Computed values

Bi2Ba3Te2S4 in R-3m, no. 166
functional: r2SCAN+rVV10
theoretical energy gap: 0.9 eV

Na3GeSe3 in P21/c, no. 14
functional: r2SCAN+rVV10
theoretical energy gap: 2.4 eV

CdYRbS3 in Cmcm, no. 63
functional: G0W0 with spin-orbit coupling
theoretical energy gap: 4.3 eV

Mg2Sc3TiS8 in R-3m
functional: r²SCAN
theoretical energy gap: 0.2 eV

In2CuLiSe4 in I-4, no. 82
functional: r²SCAN
theoretical energy gap: 0.8 eV
lab value: In2CuLiSe4 (alloy, I-42d): band gap = 1.5 eV

ZnNb4C2 in P63/mmc, no. 194
functional: r²SCAN
theoretical energy gap: 0.0 eV

Mo3Na2Te3O16 in C2, no. 5
functional: HSE06+D3
theoretical energy gap: 3.7 eV
lab value: band gap = 2.95 eV

W16Sc15SbN48 in R3, no. 146
functional: r2SCANh
theoretical energy gap: 1.0 eV